Calculated properties

beta-tungsten diphosphide, biaxially strained by +2% in the (100) plane, cell otherwise fixed; hybrid DFT (HSE06); density of states within about 0.2 eV of the Fermi level: 0.131 states/eV per atom; energy relative to the unstrained cell: 18.56 meV/atom; mean in-plane stress, positive in tension: 9.785 GPa
orthorhombic Hf₂Ti₃VIn₂C₂ [Fmmm, #69]; SevenNet-0 (machine-learned potential); shear modulus (Hill average): 49.27 GPa; Young's modulus (Hill average): 133.6 GPa; highest zone-centre vibration of the computed cell: 630.8 cm⁻¹; Poisson's ratio (Hill average): 0.356; longitudinal speed of sound in a polycrystal: 5.126 km/s; transverse speed of sound in a polycrystal: 2.426 km/s
cubic BaSrZnMoO₆ [F4̄3m, #216]; EV93; mean electronic relative permittivity: 5.030; long-wavelength refractive index (mean over directions): 2.243; birefringence (extraordinary less ordinary index): 0.000
Heusler Co₂MnGa, uniaxial strain ∥ [111]: +4.5%; PBEsol+DMFT; calculated band gap: 0.0 eV; vs lab value: unstrained Co2MnGa (L2_1 full Heusler, Fm-3m): band gap = 0 eV (metallic, no gap)
rhombohedral ordered Ge₃.₅Si₁.₅C₂ [R3m, #160]; DFT (r2SCAN); density of states within about 0.4 eV of the Fermi level: 0.126 states/eV per atom
trigonal GaInAsN [P3m1, #156]; DFT (PBEsol) (remark: without LO-TO splitting); highest zone-center phonon: 580 cm⁻¹
cubic CrNb [Pm3̄m, #221], at the lattice parameters of TiNb; DFT (r2SCAN); calculated band gap: 0.0 eV
TaNb2Mo3Al2 [C2]; hybrid DFT (HSE06); density of states within about 0.2 eV of the Fermi level: 0.715 states/eV per atom
rhombohedral CuCNTe [R3m, #160]; LAK; calculated band gap: 1.5 eV
rhombohedral BaSrTe₂O₆ [R3̄, #148]; hybrid DFT (HSE06); lowest optical phonon at the zone centre (negative if imaginary): 64.80 cm⁻¹
orthorhombic NbMoGe₂Si₂ [Amm2, #38]; rev-vdW-DF2; density of states within about 0.2 eV of the Fermi level: 0.311 states/eV per atom
Ga2Al2N3Sb [Cm]; DFT-LDA; formation energy: -0.5 eV per atom